DFT results

Calculations on Sc2NbPd9 (space group #123) with DFT (r2SCAN) yield a permittivity at 633 nm (ε1) of 5.9 and a permittivity at 633 nm (ε2) of 37.

Measurements on UNi2Al3 (P6/mmm) find a bulk modulus of 150 GPa (powder, 295 K, synchrotron XRD in diamond anvil cell). Calculations on UNi2Al3 (space group #191) with DFT (r2SCAN) yield a bulk modulus of 126 GPa.

Calculations on LaCuZn2Ga (space group #44) with DFT (r2SCAN) yield a states at the Fermi level per eV per atom of its element (La 5d) of 1.35, a states at the Fermi level per eV per atom of its element (La 4f) of 0.10, a states at the Fermi level per eV per atom of its element (Cu 3d) of 0.14, a states at the Fermi level per eV per atom of its element (Zn 3d) of 0.016, a states at the Fermi level per eV per atom of its element (Ga 4s) of 0.033 and a states at the Fermi level per eV per atom of its element (Ga 4p) of 0.62.

With DFT (r2SCAN), we obtain for TaFeNiRh (space group #47) a resistivity times mean free path along worst axis of 19.5 ×10⁻¹⁶ Ω m² and a spin polarisation of current of -52 %.

Calculations on NbVSn (space group I4mm) with DFT (r2SCAN) yield an interband ε2 (3 eV) of 21 and an interband ε2 (5 eV) of 12.

Calculations on Zr2Rh5Si (space group Pbam) with DFT (r2SCAN) yield a resistivity times mean free path along worst axis of 37.0 ×10⁻¹⁶ Ω m².

Calculations on Sc6RuIn5 (space group #65) with DFT (r2SCAN) yield a mean interband ε2 from 800 to 2500 nm of 38.

With DFT (r2SCAN), we obtain for La2Pd3InGa4 (space group P-4m2) a plasma frequency of 4.13 eV, a rms Fermi velocity of 5.18 ×10⁵ m/s, a resistivity times mean free path of 15.7 ×10⁻¹⁶ Ω m², a lowest plasma frequency of 2.67 eV, a highest plasma frequency of 4.69 eV and a resistivity times mean free path along best axis of 12.1 ×10⁻¹⁶ Ω m².